Calculated properties

Task: estimate the DFT-PBE result for t-zirconium dioxide.
Answer: calculated smallest valence-to-conduction band gap at the same k-point 4.140 eV
In the lab, ZrO2 (tetragonal, P42/nmc) shows a smallest direct gap of 5.87 eV (film, nanostructure, 5 nm layers in Al2O3 nanolaminate, Al2O3 absorption subtracted, optical transmission and reflection).

Task: estimate the DFT-r2SCAN result for A15 Nb3Sb.
Answer: V/N 18.4 Å3/atom
When it is measured, the volume is 18.24 Å³/atom (diffraction).

Q: What does GLLB-SC give for a sheet of SnPtS2Se2 (+1.2% biaxial strain in its plane)?
A: The me* is 0.54 m₀.

Task: estimate the DFT (LDA) result for niobium dioxide (NbO2) (P6_3/mmc, no. 194).
Answer: V/N 12.1 Å3/atom
Experimentally, NbO2 (I41/a) has a volume of 11.72 Å³/atom (diffraction).

Q: What does DFT-PBEsol give for Pb3 Si5 (Amm2, no. 38) (remark: doubtful)?
A: The unit-cell parameter a is 3.953 angstrom, the unit-cell parameter b is 8.602 angstrom, the c lattice constant is 12.45 angstrom and the average of the 4 shortest interatomic distances from the Pb site is 2.780 angstrom.

Q: What does DFT-PBE give for B2 N1 P1 (R3m, no. 160) (-0.75% biaxial strain in the (0001) plane)?
A: The unit-cell parameter a is 2.892 angstrom, the c lattice constant is 14.49 angstrom, the crystal density is 3.159 g/cc, the avg. NN distance rNN is 1.689 angstrom, the shortest center-to-vertex distance in the P coordination polyhedron is 1.846 angstrom and the longest center-to-vertex distance in the P coordination polyhedron is 1.967 angstrom.

Q: What does DFT-PBEsol give for In5P4As (I-4)?
A: The elastic stiffness c13 is 51.04 GPa, the elastic stiffness c33 is 91.49 GPa, the elastic stiffness c44 is 41.55 GPa, the Poisson's ratio (Voigt–Reuss–Hill average) is 0.292, the hardness (Vickers, empirical estimate) is 4.699 GPa and the longitudinal sound velocity vl (polycrystalline) is 4.626 km/s.

Q: What does SevenNet-0 (machine-learned potential) give for Na1 Nb1 O2 S1 (P4/mmm, no. 123) (at 10 GPa)?
A: The V/N is 14.8 Å3/atom.

Task: estimate the TPSS result for Fe1 Ni1 (P-6m2, no. 187) (+4.5% shear strain between [1-100] and [0001]).
Answer: density of states within about 0.2 eV of the Fermi energy 0.840 states/eV per atom, avg. Fermi velocity vF 3.374 10⁵ m/s, DOS spin polarization near EF -55.80 % and largest atomic spin magnetic moment 2.458 μ_B
Experimentally, unstrained Fe0.5Ni0.5 (alloy, Fm-3m) has an ordered moment of 2.54 μB (single crystal, for Fe, 300 K, disordered, neutron scattering).

Q: What does DFT-PBEsol give for Mn3 N1 Rh1 (Pm-3m, no. 221) (at 3 GPa)?
A: The density of states within about 0.2 eV of the Fermi energy is 1.208 states/eV per atom.

Task: estimate the DFT-PBEsol result for ZrSiO4 (I41/amd) (-1.5% biaxial strain in the (001) plane).
Answer: directionally averaged hole effective mass (harmonic mean) 2.056 m₀, ΔE vs. the undeformed cell 6.418 meV atom⁻¹ and avg. in-plane stress (+ = tension) -6.079 GPa

Task: estimate the DFT-PBEsol result for Co4 Mn1 P4 W3 (Pm, no. 6) (+1.6% biaxial strain in the (010) plane, other dimensions held) (remark: doubtful).
Answer: ΔE vs. the undeformed cell 8.749 meV atom⁻¹ and avg. in-plane stress (+ = tension) 8.505 GPa

Q: What does AM05 give for Au2 Bi1 O4 Sc1 (P-3m1, no. 164) (+1.5% biaxial strain in the (0001) plane, other dimensions held)?
A: The calculated band gap is 1.18 eV.

Task: estimate the DFT-PBE result for tantalum phosphide (TaP) (P-6m2, no. 187) (remark: without LO-TO splitting).
Answer: highest optical phonon frequency at Γ 358 cm-1
Experiment gives TaP (I41md) a highest zone-centre phonon of 411 cm⁻¹ (single crystal, Raman at room temperature).

Task: estimate the DFT-PBE result for α-tin (Fd-3m, no. 227) (at 3 GPa).
Answer: V/N 34.3 Å3/atom
In the lab, Sn (Fd-3m) at ambient pressure shows a volume of 34.19 Å³/atom (diffraction).

Task: estimate the AM05 result for C3 Si2 Ta1 (P3m1, no. 156) (remark: doubtful).
Answer: density of states within about 0.4 eV of the Fermi energy 0.204 states/eV per atom

Task: estimate the HSE06@PBE result for Si5 Sn1 (I-4m2, no. 119).
Answer: calculated smallest valence-to-conduction band gap at the same k-point 0.853 eV

Task: estimate the DFT (LDA) result for ordered Ge0.5Si0.5C (P3m1, no. 156) (+2% biaxial strain in the (0001) plane, other dimensions held).
Answer: ΔE vs. the undeformed cell 14.82 meV atom⁻¹ and avg. in-plane stress (+ = tension) 10.30 GPa

Task: estimate the rSCAN result for Se2 Sn1 Zn1 (P4/mmm, no. 123) (remark: doubtful: it includes the strain energy of another functional's geometry).
Answer: formation energy from the elements 0.02 eV/atom

Q: What does PET-OMat-S (machine-learned potential) give for Al7 Nb3 Ru2 (Fmmm, no. 69)?
A: The bulk modulus is 154 GPa.

Task: estimate the DFT-HSE06 result for a freestanding sheet of ordered Sn0.5Ge0.5Se (+1% biaxial strain in its plane).
Answer: calculated band gap 1.40 eV

Task: estimate the GFN1-xTB (tight binding) result for Mo3 S6 Se2 V1 (Pm, no. 6) (on the lattice of TaMo3S6Se2).
Answer: density of states within about 0.4 eV of the Fermi energy 0.474 states/eV per atom

Task: estimate the DFT-PBEsol result for Ge2 Hf1 O8 Zr1 (I-4m2, no. 119).
Answer: bulk modulus 209 GPa

Task: estimate the GFN1-xTB (tight binding) result for hexagonal boron nitride (-0.75% biaxial strain in the (0001) plane).
Answer: ΔE vs. the undeformed cell 3.572 meV atom⁻¹ and avg. in-plane stress (+ = tension) -8.446 GPa

Q: What does DFT-PBEsol give for tetragonal PbTiO3 (P4mm) (+1.5% uniaxial strain along [110]) (remark: doubtful)?
A: The c lattice constant is 4.106 angstrom and the avg. transverse strain εT is -0.941 %.
Measurements on unstrained PbTiO3 (tetragonal perovskite type, P4mm) find a = 3.896, c = 4.136 Å.

Q: What does DFT-r2SCAN give for NiAs-type PtSn (remark: without LO-TO splitting)?
A: The highest optical phonon frequency at Γ is 187 cm-1.

Task: estimate the DFT-PBEsol result for TaCo (Pm-3m) (remark: not the ground state).
Answer: crystal density 14.12 g/cc, avg. NN distance rNN 2.636 angstrom, unit-cell parameter a 3.044 angstrom and average of the 8 shortest interatomic distances from the Co site 2.636 angstrom

Q: What does GW (G₀W₀@PBE) give for half-Heusler TiPtGe?
A: The calculated band gap is 1.23 eV.

Q: What does PET-MAD-S 1.6 (machine-learned potential) give for alpha-lithium antimonide (remark: without LO-TO splitting)?
A: The highest optical phonon frequency at Γ is 425 cm-1.

Task: estimate the MACE-MPA-0 (machine-learned potential) result for Al2 Ga1 In1 O6 (Cm, no. 8) (+1% biaxial strain in the (001) plane, other dimensions held).
Answer: ΔE vs. the undeformed cell 2.147 meV atom⁻¹ and avg. in-plane stress (+ = tension) 3.037 GPa

Q: What does DFT (LDA) give for Co1 Ni2 Si6 (P-3m1, no. 164) (+6.75% shear strain between [1-100] and [0001])?
A: The density of states within about 0.2 eV of the Fermi energy is 0.193 states/eV per atom, the ΔE vs. the undeformed cell is 13.71 meV atom⁻¹ and the shear stress σs is 5.263 GPa.

Q: What does DFT (LDA) give for orthorhombic GeS (Pnma)?
A: The V/N is 18.9 Å3/atom.
When it is measured, the volume is 20.48 Å³/atom (diffraction).